We ran AM05 on Pt5NiZn4 (space group P4/mmm) and found that its net magnetic moment is 0.08 μB/atom.

We ran DD-r2SCANH on CsBrF2 (space group R-3m) (on the lattice of CsClF2) and found that its computed band gap is 7.79 eV.

When Al2PAs (space group R3m) is calculated with GW (G₀W₀@r2SCAN), the computed band gap is 2.22 eV.

Experimentally, unstrained BaPtSi3 (I4mm) has a = 4.409 Å (X-ray powder diffraction). We ran DFT-r2SCAN on BaPtSi3 (space group I4mm) ((001)-plane biaxial strain: -3%) and found that its lattice constant a is 4.289 Å, its lattice constant c is 10.32 Å, its density is 7.290 g/cm³, its mean distance to the nearest neighbour is 2.613 Å, its shortest distance from Pt to its first shell of neighbours is 2.425 Å and its longest distance from Pt to its first shell of neighbours is 2.620 Å.

When Y3Cu2Pd2Ga4 (space group Cm) (+4.5% biaxial strain in the (001) plane) is calculated with DFT-PBEsol, the density of states within about 0.4 eV of the Fermi level is 0.593 states/eV per atom, the energy relative to the unstrained cell is 24.20 meV/atom and the mean in-plane stress, positive in tension is 4.581 GPa.

When Rb2CuBr7 (space group I4/mmm) is calculated with rSCAN (remark: doubtful: it includes the strain energy of another functional's geometry), the formation energy is -1.04 eV/atom.

We ran DFT-PBEsol on NbMoAuAl5 (space group Pmm2) and found that its elastic Debye temperature is 480.1 K.

We ran DD-r2SCANH on C28H30O2S2 (space group P-1) (at 2 GPa) and found that its computed band gap is 2.22 eV.

When corundum-type Mg4Ta2O9 (space group P-3c1) ((11-20)-plane biaxial strain: +2%) is calculated with SevenNet-0 (machine-learned potential), the energy relative to the unstrained cell is 6.980 meV/atom and the mean in-plane stress, positive in tension is 4.898 GPa.

We ran DFT-PBEsol on Sr2NiTaO6 (space group Fm-3m) and found that its formation energy is -2.55 eV/atom.

When LaTaP2 (space group R-3m) is calculated with DFT-HSE06, the density of states within about 0.2 eV of the Fermi level is 0.272 states/eV per atom and the mean Fermi velocity is 5.718 10⁵ m/s.

When rhombohedral sulphur (space group R-3) is calculated with evGW0@r2SCAN, the computed smallest direct gap is 4.469 eV.

In the lab, C4H5F3O3 (P-1) at ambient pressure shows a volume of 9.98 Å³/atom (100 K, diffraction). We ran PET-OMat-S+D3(BJ) (machine-learned potential) on C4H5F3O3 (space group P-1) (at 4.5 GPa) and found that its volume is 8.2 Å³/atom.

When BaIrPb (space group P4/nmm) is calculated with DFT-r2SCAN, the density of states within about 0.2 eV of the Fermi level is 0.690 states/eV per atom.

When Ir4Fe (space group R-3m) is calculated with DFT-PBEsol (remark: doubtful: two programs disagree under PBEsol), the volume is 13.6 Å³/atom.

We ran r2SCAN-L on Ga3SbN2As2 (space group Pm) (on the lattice of Ga3AlN2As2) and found that its density of states within about 0.2 eV of the Fermi level is 0.244 states/eV per atom.